TiWCN [P3m1], -3% uniaxial strain along [0001] | DFT (LDA) | average DOS within approximately ±0.2 eV of the Fermi level 0.507 states/eV per atom | ⟨vF⟩ 2.494 10⁵ m/s | max. atomic spin moment ms 0.000 μB | total energy per atom referenced to zero strain 23.98 meV per atom | uniaxial stress (tension positive) -26.91 GPa
trigonal Te, +0.75% (11-20) biaxial strain | PET-MAD-S 1.6+D3(BJ) (machine-learned potential) | minimum optical phonon frequency ω_min at the Γ point (imaginary modes negative) 84.65 1/cm
ordered Ge0.5Sn0.5SSe, sheet | PBE+D3(BJ) | E_vac − E_VBM 5.79 eV
K2CuFeH6 [P4/mmm] | DFT-PBE | average DOS within approximately ±0.2 eV of the Fermi level 0.447 states/eV per atom | DOS spin polarization near EF -78.89 % | max. atomic spin moment ms 1.765 μB
diopside (CaMgSi2O6) [C2/c] | DFT (LDA) | calculated Eg (direct) 5.249 eV
Rb5Cl4I [P4/mmm] | PET-OMAD-S (machine-learned potential) | average volume per atom 36.6 Å³/atom
tetragonal LaOCl [P4/nmm], -1.5% (001) biaxial strain | AM05 | total energy per atom referenced to zero strain 3.715 meV per atom | average in-plane normal stress (+ tensile, − compressive) -2.114 GPa
BaGe [Cmcm] | DFT-r2SCAN | average volume per atom 33.1 Å³/atom; vs experimental value: volume = 32.45 Å³/atom (diffraction)
Ta2Co [I4/mcm] | DFT-PBEsol | average DOS within approximately ±0.2 eV of the Fermi level 0.821 states/eV per atom | direction-averaged ωp 3.736 eV | basal-plane Drude plasma energy ħω_p 3.766 eV | bare c-axis plasma frequency ωp,c 3.676 eV | mean ρ0 × λ over crystal directions 12.45 10⁻¹⁶ Ω m² | basal-plane resistivity scaling figure of merit (ρ0λ) 12.46 10⁻¹⁶ Ω m²
NaMgHBr2 [Pmmm] | MACE-MPA-0 (machine-learned potential) (remark: without LO-TO splitting) | highest Γ-point phonon frequency 1452 1/cm
Ge4SSe3 [Pm], +0.5% uniaxial strain along [010] | rev-vdW-DF2 | average volume per atom 23.0 Å³/atom
La2PbS4 [I-42d], -3% uniaxial strain along [110] | PET-MAD-S 1.6+D3(BJ) (machine-learned potential) | total energy per atom referenced to zero strain 3.755 meV per atom | uniaxial stress (tension positive) -1.677 GPa
cubic WO3, -0.75% (001) biaxial strain | HSE06@PBE | calculated Eg (direct) 3.244 eV; vs experimental value: unstrained WO3 (P21/c): smallest direct gap = 3.5 eV (direct optical gap, photoelectrochemical)
ZrTiCu2 [Amm2] | optB86b-vdW | average DOS within approximately ±0.2 eV of the Fermi level 1.181 states/eV per atom | ⟨vF⟩ 1.877 10⁵ m/s
PdCoSi [Pm] | SevenNet-0 (machine-learned potential) | minimum optical phonon frequency ω_min at the Γ point (imaginary modes negative) 77.02 1/cm
CuWO3 [Pm-3m] | LAK | average DOS within approximately ±0.2 eV of the Fermi level 0.229 states/eV per atom